DFT results

Within PET-OMat-S+D3(BJ) (machine-learned potential), Cd4Be3S6Se (R3m) is found to have a bulk modulus of 65 GPa.

cubic RuLiCs2C6N6 (Fm-3m, #225) was studied in HSE12, where its largest spin moment on one atom equals 0.792 μB.

Within r²SCAN, rhombohedral Al2Sr3O6 (R-3c, #167) is found to have a volume of 15.3 Å³ per atom.

Within LDA, orthorhombic ordered La2Ti0.5Zr0.5O5 (Amm2, #38) (remark: doubtful: it includes the strain energy of another functional's geometry) is found to have a formation energy of -3.63 eV per atom.

CaIrO3 (P6322) (+0.5% biaxial strain in the (0001) plane) was studied in r²SCAN+SOC, where its volume equals 13.7 Å³ per atom. Experiment gives unstrained CaIrO3 (Cmcm) a volume of 11.34 Å³/atom (diffraction).

monoclinic BiCoTi3 (P21/m, #11) was studied in r²SCAN, where its density equals 7.501 g/cm³, its mean distance to the nearest neighbour equals 2.442 Å, its lattice constant a equals 7.235 Å, its lattice constant b equals 3.781 Å, its lattice constant c equals 7.320 Å and its β of the conventional cell equals 114.5 °.

Ga6AsP5 (C222) was studied in PET-MAD-S 1.6 (machine-learned potential), where its volume equals 20.6 Å³ per atom.

Within r²SCAN+D3(BJ), C16H10ZnN4O2 (P-1) (at 2 GPa) is found to have a theoretical smallest direct gap of 2.524 eV.